Computed values

Formula & Symmetry & Case & Functional & Remark & Result & experiment \\
\hline
Ti3SnS8 & P-3m1 & neutral Sn-on-S antisite (next to 3 Ti), 36-atom cell & LDA & doubtful & density of states within about 0.4 eV of the Fermi energy 0.370 states/eV per atom & - \\
HfSn$_2$Se$_6$ & C2/m, No. 12 & two-dimensional crystal, 2 ML & PBEsol & - & ionization potential (IP) 5.95 eV & - \\
Rb$_2$AgSbI$_6$ & P4/mmm, No. 123 & - & PBEsol & - & formation energy from the elements -0.93 eV atom⁻¹ & - \\
FeTi$_2$S$_4$ & C2/m, No. 12 & (001) surface, t$_{film}$ = 5.0 Å & LDA & doubtful & E$_{surf}$ 1.83 J/m2 & - \\
Zr$_4$CN$_3$ & R$\bar{3}$m, No. 166 & neutral C vacancy ($\mathrm{V_{C}}$), 32-atom supercell & PBEsol & - & density of states within about 0.4 eV of the Fermi energy 0.308 states/eV per atom & - \\
CuAl$_3$ & Pm$\bar{3}$m, No. 221 & (111) surface, t$_{film}$ = 9.0 Å & LDA & - & density of states within about 0.2 eV of the Fermi energy 0.383 states/eV per atom & - \\
MoSeTe & R3m, No. 160 & two-dimensional crystal, 1-layer & rVV10 & - & calculated E$_{gap}$ 1.36 eV & - \\
GeSi$_4$C & Imm2, No. 44 & (010) surface, t$_{film}$ = 3.7 Å & PBEsol & - & density of states within about 0.2 eV of the Fermi energy 0.377 states/eV per atom & - \\
Pb$_2$WO$_5$ & C2/m, No. 12 & Sb dopant on a Pb site ($\mathrm{Sb_{Pb}}$) (5-fold site), Sb doping level: 12.5% & PBE & - & calculated largest eigenvalue gap in the neighborhood of the Fermi level 2.733 eV; calculated ε(lowest unoccupied) − ε(highest occupied) 0.000 eV & undoped Pb2WO5 (C2/m): band gap 3.9 eV (powder, UV/Vis reflectance absorption edge) \\
Mo4CoPtNi2 & P4/mmm & - & PBE+rVV10L & - & density of states within about 0.4 eV of the Fermi energy 0.871 states/eV per atom; electron spin polarization in an energy window around E$_F$ 7.80 %; maximum local spin moment 0.885 Bohr magnetons & - \\
NaNbO$_3$ & C2/c, No. 15 & - & MACE-MPA-0+D3(BJ) (machine-learned potential) & - & V/N 14.0 Å³/atom & NaNbO3 (Pbcm): volume 11.89 Å³/atom (diffraction) \\
rock-salt MgO & - & (001) surface, t$_{film}$ = 10.5 Å & MACE-MPA-0 (machine-learned potential) & - & E$_{surf}$ 0.71 J/m2 & surface energy 1.2 J/m² (rock-salt, (001) face) \\